Calculated properties

MgSb2 [P21/c]; HSE06; theoretical band gap: 1.12 eV
CrTaO4 [P2/m]; r2SCAN+U; shear modulus: 67 GPa; Young's modulus: 176 GPa [observed: CrTaO4 (alloy, P42/mnm): shear modulus = 107 GPa, Young's modulus = 268 GPa]
Sr<sub>2</sub>SnO<sub>4</sub> [P-62m, No. 189]; HSE06; theoretical least direct gap: 4.05 eV [observed: Sr2SnO4 (Cmce): optical gap = 4.6 eV (roughly, at an unstated temperature, by optical absorption)]
LiCd3 [Pm-3m]; r2SCAN; density: 7.16 g/cm³; energy above competing phases: 36 meV/atom; cohesive energy: 1.35 eV/atom; states at Fermi level: 0.33 per eV per atom